First-principles data

| crystal | space group | method | mean atomic volume [Å³ per atom] | measured |
|---|---|---|---|---|
| CuNiTe2 | P-3m1 | GGA-PBE | 19.7 | - |
| WMoS4 | C2/m | MACE-MPA-0+D3(BJ) (machine-learned potential) | 18.0 | - |
| CuAgZn4In2Se8 | Amm2 | r2SCAN meta-GGA | 24.5 | - |
| GaBAl2N4 | Pm | GGA-PBEsol | 9.5 | - |
| Hf2ZrW3N6 | P-6 | PET-OMat-S (machine-learned potential) | 11.8 | - |
| ordered InTe0.5S0.5 | Pmn21 | GGA-PBE | 30.8 | - |
| In3GaSe3S | Pm | r²SCAN+D3(BJ) | 27.4 | - |
| roaldite (Fe4N) | - | r²SCAN+rVV10 | 10.9 | Fe4N (P-43m): volume = 10.89 Å³/atom (diffraction) |
| Te | C2 | rVV10 | 35.6 | Te (P3121): volume = 33.94 Å³/atom (diffraction) |
| zinc-blende GaP | F-43m | GGA-PBE | 20.9 | volume = 20.24 Å³/atom (diffraction) |
| alpha-MnSO4 | - | MACE-MPA-0 (machine-learned potential) | 12.9 | volume = 12.09 Å³/atom (diffraction) |
| rhombohedral WS2 | - | rev-vdW-DF2 | 18.1 | volume = 17.74 Å³/atom (diffraction) |
| YMn6Sn5Ge | P-6m2 | MACE-MPA-0 (machine-learned potential) | 17.8 | - |
| K2TaNbO6 | P4/mmm | GGA-PBE | 13.0 | - |
| In4Bi3P | I4mm | GGA-PBE | 30.1 | - |
| L12 Cu3Au | - | WC | 12.9 | volume = 13.08 Å³/atom (diffraction) |
| fergusonite YNbO4 | - | GGA-PBEsol | 12.1 | volume = 12.36 Å³/atom (diffraction) |
| CdZnSeTe | R3m | Stillinger-Weber (force field) | 28.1 | - |
| ordered Cd0.8Zn0.2Te | Imm2 | GGA-PBE | 34.5 | - |
| ordered InBr0.5I0.5 | Amm2 | optB88-vdW | 36.6 | - |
| Ba4Cl5F3 | Pm | PBE+D3(BJ) | 26.2 | - |
| PbSnSSe | R3m | MACE-MPA-0 (machine-learned potential) | 27.6 | - |
| Pt | Fm-3m | GGA-PBE | 15.6 | volume = 15.08 Å³/atom (diffraction) |
| w-BN | P63mc | GGA-PBEsol | 5.9 | BN (F-43m): volume = 5.91 Å³/atom (diffraction) |
| half-Heusler TiNiSi | - | PET-OMat-S (machine-learned potential) | 14.5 | TiNiSi (Pnma): volume = 13.19 Å³/atom (diffraction) |
| NaInTe2 | I4/mcm | PET-MAD-S 1.6 (machine-learned potential) | 31.4 | volume = 31.53 Å³/atom (diffraction) |
| wakefieldite (YVO4) | - | GGA-PBEsol | 13.1 | volume = 13.28 Å³/atom (diffraction) |
| Al6PAs5 | Pm | GFN1-xTB (tight binding) | 21.6 | - |
| WTaGeSi3 | P4mm | GGA-PBEsol | 14.3 | - |
| ordered NbBr1.5Cl2.5 | P1 | PET-MAD-S 1.6+D3(BJ) (machine-learned potential) | 26.3 | - |
| SnGe2O6 | C2 | rigid-ion Morse (force field) | 18.1 | - |
| ordered Sn0.625Si0.375 | P-43m | GGA-PBEsol | 30.1 | - |